First-principles data

Within DFT (PBEsol), trigonal CdGeTeO<sub>6</sub> in P312, #149 is found to have a formation energy of -1.39 eV/atom.

hexagonal La<sub>2</sub>PdAs<sub>2</sub> in P6<sub>3</sub>/mmc, #194 (P = 0.5 GPa) was studied in AM05, where its density of states within about 0.2 eV of the Fermi level equals 0.229 states/eV per atom.

tetragonal ZnGa<sub>2</sub>GeN<sub>4</sub> in I-42m, #121 was studied in DFT (PBEsol), where its bulk modulus equals 186 GPa.

rhombohedral NaLaZr<sub>2</sub>O<sub>6</sub> in R3, #146 was studied in DFT (r2SCAN), where its electron effective mass equals 2.06 m_e.

Within hybrid DFT (HSE06), zinc-blende CdTe in F-43m (+1.5% shear strain between [001] and [110]) is found to have a calculated smallest direct gap of 1.465 eV, an energy relative to the unstrained cell of 0.513 meV/atom and a shear stress of 0.307 GPa. In the lab, unstrained CdTe (cubic, F-43m) shows a band gap of 1.45 eV.

rhombohedral Hf<sub>3</sub>Ru<sub>4</sub>Zn in R-3m, #166 was studied in PET-OMat-S (machine-learned potential), where its elastic constant C44 equals 76.29 GPa, its Poisson's ratio (Hill average) equals 0.317, its longitudinal speed of sound in a polycrystal equals 4.762 km/s, its transverse speed of sound in a polycrystal equals 2.465 km/s and its elastic Debye temperature equals 324.8 K.

monoclinic Zr<sub>5</sub>PbSe<sub>8</sub> in C2/m, #12 was studied in hybrid DFT (HSE06), where its density of states within about 0.4 eV of the Fermi level equals 0.406 states/eV per atom.

Within PET-MAD-S 1.6 (machine-learned potential), tetragonal TiNbV<sub>2</sub>N<sub>4</sub> in P4/mmm, #123 (biaxially strained by -2% in the (110) plane) is found to have a volume of 9.2 Å³/atom.

Within GFN1-xTB (tight binding), rhombohedral PdPt<sub>3</sub>Se<sub>8</sub> in R-3, #148 (biaxially strained by +0.8% in the (0001) plane) is found to have a volume of 19.9 Å³/atom.

Within DFT (PBEsol), In4GeS3 in I4/mmm (at 0.5 GPa) is found to have a volume of 21.5 Å³/atom.

Within DFT (r2SCAN), tetragonal Ti<sub>5</sub>Ag<sub>3</sub> in P4/mmm, #123 (remark: without LO-TO splitting) is found to have a highest zone-center phonon of 297 cm-1.

Within TASK, orthorhombic C<sub>6</sub>H<sub>4</sub>IN<sub>3</sub> in Fdd2, #43 is found to have a hole mass (harmonic mean over directions) of 1.955 m_e.

Within hybrid DFT (HSE06), cubic ordered V<sub>3</sub>Sn<sub>0.5</sub>Si<sub>0.5</sub> in Pm-3, #200 is found to have a formation energy of -0.32 eV/atom.

Within hybrid DFT (HSE06), monoclinic BaCuMnS<sub>3</sub> in P2<sub>1</sub>/m, #11 is found to have a largest spin moment on one atom of 3.984 μB.

trigonal KScSe<sub>2</sub> in P3m1, #156 was studied in DD-RSH-CAM, where its calculated smallest direct gap equals 3.308 eV.

Within DFT (r2SCAN), α-lead dioxide (P = 4 GPa) is found to have a lattice constant a of 5.053 Å, a lattice constant b of 5.841 Å, a lattice constant c of 5.421 Å, a density of 9.928 g/cm³, a mean distance to the nearest neighbour of 2.119 Å and a shortest distance from O to its first shell of neighbours of 2.119 Å. In experiments on PbO2 (Pbcn), a = 4.948, b = 5.951, c = 5.497 Å (diffraction, on the paper's own axes). In experiments on PbO2 (α, Pbcn) at ambient pressure, the density is 9530 kg/m³.